{"compound": "La2Hf2O7", "space_group": "C2/m", "method": "DFT-PBEsol", "volume [Å³/atom]": 17.7}
{"compound": "gallium aluminum nitride GaAl3N4", "space_group": "P3m1, #156", "system": "+1.2% uniaxial deformation along [0001]", "method": "DFT-HSE06", "computed smallest direct gap [eV]": 4.594, "experiment": "GaAl3N4 (alloy, P63mc): band gap 5.2 eV (film, doped, 295 K, photoluminescence)"}
{"compound": "indium scandium aluminum nitride InScAl3N5", "space_group": "R3m, #160", "system": "-2.4% uniaxial deformation along [0001]", "method": "DFT-r2SCAN", "energy relative to the unstrained cell [meV/atom]": 7.494, "uniaxial stress, positive in tension [GPa]": -8.116}
{"compound": "Mn3FeNi2 intermetallic", "space_group": "P4/mmm, #123", "system": "(110) in-plane biaxial strain of +1.5%", "method": "DFT-r2SCAN", "net moment [μB/atom]": 2.58}